Calculated properties

hexagonal RuSc6Se2 (P-62m, no. 189), at 3 gigapascals | r²SCAN | cell parameter a: 7.372 Å | c-axis lattice parameter: 3.717 Å | mass density: 5.019 g/cc | nearest-neighbor distance averaged over all atoms: 2.761 Å | shortest Ru–neighbor distance in the first coordination shell: 2.612 Å | largest Ru–ligand distance in the first coordination shell: 2.612 Å
AgPd4Sn (F-43m) | r²SCAN | density of states N(E) averaged over approximately EF ± 0.2 eV: 0.546 states/eV per atom | shear modulus (VRH average): 28.92 GPa | aggregate Young's modulus Y (VRH): 80.92 GPa | elastic stiffness constant C11: 160.4 GPa | elastic stiffness constant C12: 120.4 GPa | elastic stiffness constant C44: 37.06 GPa
tetragonal InCuAu2 (I4/mmm, no. 139) | r²SCAN-L (remark: doubtful: it includes the strain energy of another functional's geometry) | structural energy difference relative to the Pmmn form: 16.84 meV per atom
tetragonal RhTi | r²SCAN | cell volume per atom: 14.7 A^3/atom [experiment: volume 14.60 Å³/atom (diffraction)]
alpha-cobalt (P63/mmc, no. 194) | rSCAN (remark: doubtful: it includes the strain energy of another functional's geometry) | structural energy difference relative to the Pm-3n form: -62.79 meV per atom
monoclinic Ga3PAs2 (C2/m, no. 12), ordered C2/m structure with 50% unlike-atom pairs | HSE06 | calculated band gap: 0.00 eV
BaS (Pm-3m), at 6 GPa | PBEsol+D3(BJ) | conduction-band effective mass: 0.26 mₑ
monoclinic NbCuO3 (C2/m, no. 12), under uniaxial strain of +3% in the [100] direction | PBEsol | ΔE vs. the undeformed cell: 2.315 meV per atom | stress along the uniaxial loading direction (positive for tension): 2.123 GPa
monoclinic MgSrO4 (C2, no. 5), (100) biaxial strain, ε = +1.5% | PBEsol | directional harmonic mean hole mass ⟨1/mh*⟩⁻¹: 1.755 mₑ | optical transition energy (median): 9.393 eV | ΔE vs. the undeformed cell: 2.795 meV per atom | average in-plane normal stress (+ tensile, − compressive): 2.733 GPa
rhombohedral Zn2Ni3Y3N2 (R-3m, no. 166) | PBEsol+DMFT | maximum PM-phase persistent d-shell moment: 0.073 μ_B | highest instantaneous on-site magnetic moment of the d electrons: 1.011 μ_B | quasiparticle mass renormalisation: 1.196
tetragonal InZn2MnN (P4/mmm, no. 123), using the MnCo2InN cell parameters | PBEsol+DMFT | calculated band gap: 0.00 eV
trigonal ordered Ta0.5Nb0.5WCo4 (P3m1, no. 156) | WC | density of states N(E) averaged over approximately EF ± 0.4 eV: 1.475 states/eV per atom
orthorhombic Cu2CeLa3O8 (Amm2, no. 38), at 6 gigapascals | PBEsol | calculated band gap: 0.00 eV
InAl6P6Sb (R3m), on the lattice of GaAl6P6Sb | PBEsol | density of states N(E) averaged over approximately EF ± 0.4 eV: 0.060 states/eV per atom
ScCo2 (Fd-3m) | PBEsol+SOC | density of states N(E) averaged over approximately EF ± 0.2 eV: 1.327 states/eV per atom | largest on-site spin moment: 0.706 μ_B | largest magnitude of the atomic orbital moment μL: 0.047 μ_B
orthorhombic ZrAl2O5 (Cmcm, no. 63) | r²SCAN | formation enthalpy: -3.37 eV/atom
rhombohedral Al4Pt2V (R-3m, no. 166), under uniaxial strain of +3% in the [1-100] direction | HSE06 (remark: not the ground state) | density of states N(E) averaged over approximately EF ± 0.4 eV: 0.299 states/eV per atom
tetragonal AlHg2CuSe4 (I-42m, no. 121) | r²SCAN | cell volume per atom: 25.4 A^3/atom
tetragonal Ga4CoSc5 (P4/mmm, no. 123), (001) biaxial strain, ε = -1% | MS-PBEl | density of states N(E) averaged over approximately EF ± 0.2 eV: 0.386 states/eV per atom | spin polarisation near the Fermi level: 15.11 % | largest on-site spin moment: 1.290 μ_B
trigonal In9AgNi5 (P31m, no. 157) | MACE-MPA-0 (machine-learned potential) | shear modulus (VRH average): 37.40 GPa | aggregate Young's modulus Y (VRH): 97.60 GPa | elastic stiffness constant C11: 125.6 GPa | elastic stiffness constant C12: 62.90 GPa | elastic stiffness constant C13: 51.78 GPa | elastic stiffness constant C33: 169.1 GPa
orthorhombic Pb2In4AgLiSr2 (Amm2, no. 38) | HSE06 | formation enthalpy: -0.37 eV/atom
tetragonal InRhIrTi (I-4m2, no. 119) | PET-MAD-S 1.6 (machine-learned potential) (remark: without LO-TO splitting) | maximum zone-center phonon frequency (no LO-TO splitting): 239 cm^-1
monoclinic Zr3Se4Te2 (C2/m, no. 12) | PET-OMAD-S (machine-learned potential) (remark: doubtful: it includes the strain energy of another functional's geometry) | formation enthalpy: -1.18 eV/atom
hexagonal ordered Ga0.5Al0.5S (P-6m2, no. 187) | PET-OMAD-S+D3(BJ) (machine-learned potential) | shear modulus (VRH average): 25.38 GPa | aggregate Young's modulus Y (VRH): 63.30 GPa | elastic stiffness constant C11: 110.6 GPa | elastic stiffness constant C12: 35.01 GPa | elastic stiffness constant C13: 13.48 GPa | elastic stiffness constant C33: 57.49 GPa